DFT results

Within r²SCAN, Y2Zr4O11 (C2/m) is found to have a bulk elastic modulus of 206 GPa. PdBe2 (Fd-3m) was studied in PBEsol, where its bulk elastic modulus equals 175 GPa. Mn3Al2Si4 (Cmcm) was studied in r²SCAN, where its bulk elastic modulus equals 134 GPa. FePdSb6 (Pn-3) was studied in r²SCAN+rVV10, where its bulk elastic modulus equals 93 GPa. TeO3 (R-3c) was studied in r²SCAN+rVV10, where its bulk elastic modulus equals 119 GPa. Fe3Ti2N3 (I4/mmm) was studied in r²SCAN, where its bulk elastic modulus equals 144 GPa. AgMnFeO4 (P2/m) was studied in r²SCAN+U, where its bulk elastic modulus equals 91 GPa. TlSbTe2 (R-3m) was studied in r²SCAN+rVV10, where its bulk elastic modulus equals 31 GPa. Within r²SCAN, BeSiBN3 (C222) is found to have a bulk elastic modulus of 286 GPa. Mn9FeZnAl4B10 (Amm2) was studied in r²SCAN, where its bulk elastic modulus equals 147 GPa. Ba2V5Sb5 (I4/m) was studied in r²SCAN, where its bulk elastic modulus equals 39 GPa. Within r²SCAN+rVV10, Al2SiO5 (Pnnm) is found to have a bulk elastic modulus of 162 GPa. Experimentally, Al2SiO5 (Pnnm) has a bulk modulus of 144.2 GPa (single crystal, single-crystal X-ray diffraction to 9.8 GPa). Within r²SCAN, Ca2Mg2Cd2NiO7 (R-3m) is found to have a bulk elastic modulus of 148 GPa. Within r²SCAN, TiO2 (Pnma) is found to have a bulk elastic modulus of 23 GPa. Experiment gives TiO2 (rutile, P42/mnm) a bulk modulus of 222 GPa (K' fixed at 4, high-pressure X-ray diffraction). Li3Mg2Ni2IrO8 (Cmm2) was studied in r²SCAN+U, where its bulk elastic modulus equals 141 GPa. AgCuMn2Cr2O8 (Imm2) was studied in r²SCAN+U, where its bulk elastic modulus equals 170 GPa.